trigonal Sc6O (P-31m, #162), -1.2% biaxial strain in the (0001) plane by GGA-PBEsol => volume 19.8 Å³/atom
TiVIr6 (P-6m2) by OFR2 => volume 14.0 Å³/atom
CsCl-type FeSi by GGA-PBEsol => volume 10.2 Å³/atom
tetragonal Ni2CuSn (P4/mmm, #123) by LDA => volume 12.4 Å³/atom [measured: Ni2CuSn (Fm-3m): volume 13.05 Å³/atom (diffraction)]
TaNbO5 (Pm), +0.8% biaxial strain in the (001) plane by r²SCAN => volume 14.0 Å³/atom
orthorhombic MgTiZnGa (Pmmm, #47) by PET-OMat-S (machine-learned potential) => volume 16.4 Å³/atom
tetragonal AgCuAl2S4 (I-42m, #121) by PET-MAD-S 1.6 (machine-learned potential) => volume 19.7 Å³/atom
rhombohedral Lu2SiSe (R-3m, #166) by HSEsol+SOC => volume 22.5 Å³/atom
tetragonal Rb2HfClBr5 (I4mm, #107) by r²SCAN (remark: doubtful: two programs disagree under PBEsol) => volume 33.5 Å³/atom
tetragonal Co4PtPd2Ni3 (P4mm, #99) by EAM (force field) => volume 12.2 Å³/atom
orthorhombic SrHfO3 (Cmcm, #63) by GGA-PBEsol => volume 20.6 Å³/atom
C4H12F4O2Te2Pb2 (P-1), at 4.5 GPa by r²SCAN+rVV10 => volume 10.1 Å³/atom
tetragonal Ti2RuNi2Si5 (I4mm, #107), I4mm order with 56% unlike pairs by SevenNet-l3i5 (machine-learned potential) (remark: doubtful: it relaxed to a cell whose proportions differ from the given one's by over 8%) => volume 13.0 Å³/atom
tetragonal Ag5PO4Se (P4/nmm, #129) by MACE-MPA-0 (machine-learned potential) => volume 16.4 Å³/atom
monoclinic IrNiCu2 (C2/m, #12), +1% biaxial strain in the (100) plane by PET-OMat-S (machine-learned potential) => volume 12.5 Å³/atom
tetragonal MgTaAu6 (P4/mmm, #123) by SevenNet-0 (machine-learned potential) => volume 17.8 Å³/atom
hexagonal YPt2Sn (P6_3/mmc, #194) by PET-OMAD-S (machine-learned potential) => volume 19.7 Å³/atom
cubic Cs2ZrI6 by GGA-PBEsol => volume 42.6 Å³/atom
Hf3TaCu4 (P4/mmm) by MACE-MPA-0 (machine-learned potential) => volume 16.3 Å³/atom
tetragonal ordered Sc2Zn0.5Cd0.5Ga (P4/mmm, #123) by r²SCAN => volume 19.4 Å³/atom
orthorhombic Mg2ZrTaN4 (Imma, #74), Imma order with 62% unlike pairs by r²SCAN => volume 10.7 Å³/atom
rock-salt SnS, at 4.5 GPa by LDA => volume 21.6 Å³/atom [measured: SnS (Fm-3m) at ambient pressure: volume 24.39 Å³/atom (diffraction)]
tetragonal ordered In0.75Al0.25Sb (P4/mmm, #123) by GGA-PBEsol => volume 26.5 Å³/atom
rhombohedral ordered In0.25Al0.75P0.25Sb0.75 (R3m, #160) by GGA-PBEsol => volume 28.3 Å³/atom
monoclinic ordered ZrIrSi0.75Ge0.25 (Pm, #6) by HISS => volume 15.9 Å³/atom
monoclinic ordered Cs1.5K0.5AgP (Pm, #6) by LDA => volume 30.4 Å³/atom
orthorhombic HfAlGe (Cmcm, #63) by GGA-PBEsol => volume 17.5 Å³/atom
orthorhombic TiRhPtCu (Pmmm, #47), at 4.5 GPa by r²SCAN => volume 13.5 Å³/atom
cubic MgYIr4 (F-43m, #216) by HSE => volume 17.0 Å³/atom
monoclinic ordered CsRbTe0.5Se0.5 (C2/c, #15), Imma order by r²SCAN => volume 51.2 Å³/atom
cubic ReNiSn (F-43m, #216) by PET-OMat-S (machine-learned potential) => volume 17.3 Å³/atom
rhombohedral Li2TaBiSe6 (R-3, #148) by r²SCAN => volume 23.7 Å³/atom